Computed values

NbVF6 (I4/mmm)
functional: HISS
volume: 16.6 Å³ per atom

Ba2N2F (C2/c), +1% biaxial strain in the (001) plane
functional: r2SCAN
volume: 20.1 Å³ per atom

Y2S2Te (Immm)
functional: r2SCANh+SOC
volume: 30.2 Å³ per atom

Zr2InAl (P4/mmm), +1% equibiaxial strain in (100)
functional: HISS
volume: 20.8 Å³ per atom

BaPt3 (R-3m), -3% [11-20] uniaxial strain
functional: r2SCAN
volume: 24.2 Å³ per atom

YAgSn2S4 (P2/m), -1% [001] uniaxial strain
functional: r2SCAN
volume: 23.1 Å³ per atom

CaHe2TiF6 (Fm-3m)
functional: PET-MAD-S 1.6 (machine-learned potential)
volume: 14.3 Å³ per atom

LuAuSi (P63/mmc)
functional: PBEsol
volume: 19.1 Å³ per atom
lab value: LuAuSi (P-6m2): volume 18.79 Å³/atom (diffraction)

BaIrGa2 (R-3m)
functional: PBEsol
volume: 23.0 Å³ per atom

HfGeSi2O8 (Immm)
functional: MS0
volume: 9.4 Å³ per atom

AlBN2 (Cm)
functional: r2SCAN+rVV10
volume: 8.9 Å³ per atom

L12 Ag3Mg (Pm-3m)
functional: EAM (force field)
volume: 18.2 Å³ per atom
lab value: volume 17.34 Å³/atom (diffraction)